* AuScH2F2 in No. 160: DFT-LDA (remark: doubtful: it includes the strain energy of another functional's geometry) energy of formation -1.60 eV per atom
* Sr2ZrTiO6 in I4/m: DFT (PBEsol) density 5.360 g/cm³, mean distance to the nearest neighbour 2.096 Å, lattice constant a 5.610 Å, lattice constant c 8.077 Å, mean distance from the Zr site to its 6 nearest neighbours 2.077 Å
* ZrHfN2 in No. 59: DFT (PBEsol) density of states within about 0.2 eV of the Fermi level 0.259 states/eV per atom
* TaLi3Se2Te2 in No. 9: r2SCAN meta-GGA (remark: doubtful: it includes the strain energy of another functional's geometry) energy relative to the Cmm2 order 1.872 meV/atom
* NiLa2O4 in No. 69, +2.4% biaxial strain in the (110) plane: DFT (PBEsol) volume 13.3 Å³ per atom [lab value: unstrained NiLa2O4 (Cmce): volume = 13.39 Å³/atom (diffraction)]
* tetragonal lead titanate in No. 99, +1% biaxial strain in the (110) plane: DFT (PBE) (remark: doubtful: it relaxed to a cell whose proportions differ from the given one's by over 8%) mean electron mass 1.00 electron masses
* Bi3Sn2Ag3Au7 in No. 156: r2SCAN meta-GGA (remark: doubtful: it includes the strain energy of another functional's geometry) energy of formation 0.06 eV per atom
* NiZrGe2 in No. 31, -2% biaxial strain in the (010) plane: DFT (PBEsol) longest distance from Zr to its first shell of neighbours 3.206 Å, strain normal to the (010) plane 2.306 %